double perovskite Ca2FeOsO6: theory against experiment

Curie temperature. Calculations give 243 K with r²SCAN+U. Experiment gives 320 K.

Band gap. Calculations give 0.37 eV with PBE, 0.98 eV with r2SCAN and 2.23 eV with HSE06. Experiment gives 1.2 eV.